First-principles data

| Formula | Space group | Case | experimental value | Functional | Remark | Result |
|---|---|---|---|---|---|---|
| Zr2GeC | No. 160 | - | - | r²SCAN-L | - | E_form -0.8 eV/atom |
| Pb6ZnTe7 | No. 139 | - | - | vdW-DF | doubtful: it includes the strain energy of another functional's geometry | E_form -0.4 eV/atom |
| ZnAlGaSe4 | No. 82 | - | - | r²SCAN | doubtful: it includes the strain energy of another functional's geometry | E_form -0.9 eV/atom |
| Ga4AlN4P | No. 160 | - | - | r²SCAN | - | lowest zone-centre optic mode frequency (negative when imaginary) 71.52 1/cm |
| La3RuSb | No. 221 | - | - | LDA | - | calculated bandgap 0.0 eV |
| Ga2AlNP2 | No. 156 | +2% (0001) biaxial strain | - | PET-OMAD-S+D3(BJ) (machine-learned potential) | - | ΔE vs. the undeformed cell 7.791 meV atom⁻¹; average in-plane stress (tensile positive) 3.708 GPa |
| Pt3Si2 | No. 166 | - | - | r²SCAN+rVV10 | - | calculated bandgap 0.0 eV |
| ordered Mg0.25Cd0.5Zn0.25S0.25Se0.75 | No. 6 | - | - | PET-OMAD-S (machine-learned potential) | - | isotropic shear modulus μ (Hill approximation) 17.68 GPa; E_VRH 47.76 GPa; Hill-averaged Poisson ratio 0.350; vL (polycrystal) 4.001 km/s; polycrystalline shear wave velocity 1.919 km/s; θD from the mean sound velocity 219.1 K |
| Zn3HgS3Te | Pmm2 | - | - | GGA-PBEsol | - | isotropic shear modulus μ (Hill approximation) 23.10 GPa; E_VRH 62.04 GPa; Hill-averaged Poisson ratio 0.343; vL (polycrystal) 4.116 km/s; polycrystalline shear wave velocity 2.013 km/s; θD from the mean sound velocity 238.1 K |
| Zn3S2Te | No. 156 | -0.5% (0001) biaxial strain | - | HSE06 | - | calculated bandgap 1.2 eV |
| ordered YSi0.5Ge1.5 | No. 20 | - | - | PET-OMAD-S (machine-learned potential) | - | volume 21 Å^3/atom |
| BaGa2Si2 | P-3m1 | - | - | PET-OMat-S (machine-learned potential) | - | lowest zone-centre optic mode frequency (negative when imaginary) 27.20 1/cm |
| V4Nb | No. 166 | 12 GPa | - | HSE06 | - | calculated bandgap 0.0 eV |
| Zr3Pt3Ge2C | I-4m2 | - | - | GGA-PBEsol | - | lowest zone-centre optic mode frequency (negative when imaginary) 54.30 1/cm |
| ZrPt2S4Se2 | Cm | - | - | rev-vdW-DF2 | - | volume 21 Å^3/atom |
| Mo2NiRh | No. 65 | - | - | HISS | - | mean density of states in a window of roughly ±0.2 eV centred on EF 0.492 states/eV per atom; Fermi velocity averaged over the Fermi surface 5.483 10⁵ m/s |
| CdZn2S2Te | Imm2 | - | - | GGA-PBEsol | - | effective mass of electrons 0.11 m_0 |
| Sr2CoZnO2Se2 | No. 156 | - | - | HLE17 | not the ground state | net spin moment 0.4 μ_B/atom |
| Fe3GaSi2 | No. 191 | +1.6% (0001) biaxial strain | - | HSE06 | - | volume 14 Å^3/atom |
| K2CaZn2Te4 | No. 12 | - | - | MACE-MPA-0 (machine-learned potential) | without LO-TO splitting | highest optical phonon frequency at Γ 186 1/cm |
| IrPd | P4/mmm | - | - | HSE06 | doubtful: it includes the strain energy of another functional's geometry | E_form 0.2 eV/atom |
| sodium stannate | No. 15 | - | - | r²SCAN | - | ε∞ (isotropic average) 2.893; long-wavelength refractive index n∞ averaged over polarisation directions 1.701 |
| TaWRu4Ag2 | C2/m | on the lattice of TaWRu4Ir2 | - | GGA-PBEsol | - | mean density of states in a window of roughly ±0.2 eV centred on EF 0.715 states/eV per atom |
| ordered Cd0.6Zn0.4Se0.4Te0.6 | No. 160 | +1.5% (0001) biaxial strain | - | HSE06 | - | strain perpendicular to the (0001) plane -1.046 % |
| MgScPtCu | No. 216 | - | - | r²SCAN | - | lattice constant a 6.394 Å; ρ 8.330 g cm⁻³; nearest-neighbor distance averaged over all atoms 2.769 Å |
| Au3Li | P4/mmm | - | Au3Li (Pm-3m): volume = 15.68 Å³/atom (diffraction) | vdW-DF-cx | - | volume 16 Å^3/atom |
| KCdP | No. 129 | - | - | PET-OMat-S+D3(BJ) (machine-learned potential) | - | isotropic shear modulus μ (Hill approximation) 18.70 GPa; E_VRH 47.61 GPa; C11 73.03 GPa; C12 16.55 GPa; C13 20.31 GPa; C33 55.48 GPa |
| NbAl | P63/mmc | - | - | GGA-PBEsol | - | volume 17 Å^3/atom |
| K5AuAs2 | No. 166 | - | - | MACE-MPA-0+D3(BJ) (machine-learned potential) | without LO-TO splitting | highest optical phonon frequency at Γ 199 1/cm |
| Sn2Pb3S3Se2 | No. 166 | - | - | PET-MAD-S 1.6 (machine-learned potential) | - | B0 52 GPa |
| Ba2Ca2O2SeTe | No. 156 | - | - | GGA-PBEsol | - | volume 28 Å^3/atom |
| hexagonal yttrium disilicide | - | ε_[1-100] = +1.2%, uniaxial | - | r²SCAN | without LO-TO splitting | highest optical phonon frequency at Γ 426 1/cm |